Simulation summary

A (11-20)-oriented surface of Al2CaSi2 in #164 (8.3 Å film) was studied in PBEsol, where its CBM depth below vacuum equals 3.58 eV. Within PBE, a (100)-oriented surface of As3B2Ga in #44 (3.6 Å film) is found to have an E_surf of 0.61 J m⁻². Within r2SCAN, MgO2Sn in #11 is found to have a computed maximum bandgap in the neighbourhood of the Fermi energy of 2.170 eV and a computed HOMO-LUMO gap of 2.170 eV. Within PBE, P incorporated on the Si sublattice (PSi) (site 4 of 5) in ordered Si0.5Ge0.1Sn0.4 in #160 (20% P) (remark: doubtful) is found to have a D(E) averaged from about 0.4 eV below to about 0.4 eV above EF of 0.215 states/eV per atom. A (010)-oriented surface of MgSeTe2Zn2 in #44 (8.6 Å film) was studied in HSE06@PBE, where its VBM depth below vacuum equals 5.88 eV. Within PBEsol, iron monoboride in #62 is found to have a cell volume per atom of 7.7 Å3/atom. Experiment gives FeB (Pnma) a volume of 8.23 Å³/atom (300 K, diffraction). A neutral Au vacancy (VAu) in AuPd in #166 (under -0.5% of biaxial strain in the (0001) plane ({111} on the underlying cubic axes), 32-atom cell) was studied in PBEsol, where its average outward displacement of the defect's nearest neighbors equals -0.050 Å and its greatest distance moved by any host atom equals 0.072 Å. Within LDA, Ni incorporated on the Ag sublattice (NiAg) in AgCCd2Cl in #6 (1 in 6) is found to have a total spin magnetic moment of the cell of 0.999 μB and a maximum local spin moment of 0.638 μB.